How well do first-principles methods describe RhSn (P213)?

Lattice constant a. Calculations give 5.094 Å with DFT (LDA), 5.127 Å with DFT-PBEsol and 5.16 Å with DFT-r2SCAN. Experiment gives 5.13 Å (FeSi type), 5.131 Å (FeSi type (B20), X-ray diffraction) and 5.131 Å (cubic chiral B20 (FeSi type), single crystal, 300 K, single-crystal X-ray diffraction).

Volume. Calculations give 17.41 Å³/atom with MACE-MPA-0 (machine-learned potential), 16.53 Å³/atom with DFT (LDA), 16.87 Å³/atom with DFT-PBEsol, 17.11 Å³/atom with DFT-r2SCAN, 16.81 Å³/atom with MS2, 17.61 Å³/atom with DFT-PBE, 16.64 Å³/atom with HISS, 16.82 Å³/atom with PET-OMAD-S (machine-learned potential), 16.89 Å³/atom with DFT-HSE06, 17.06 Å³/atom with PET-MAD-S 1.6 (machine-learned potential), 16.95 Å³/atom with HSE03, 17.86 Å³/atom with BEEF-vdW and 17.61 Å³/atom with PET-OMat-S (machine-learned potential). In the lab it is 16.92 Å³/atom (diffraction).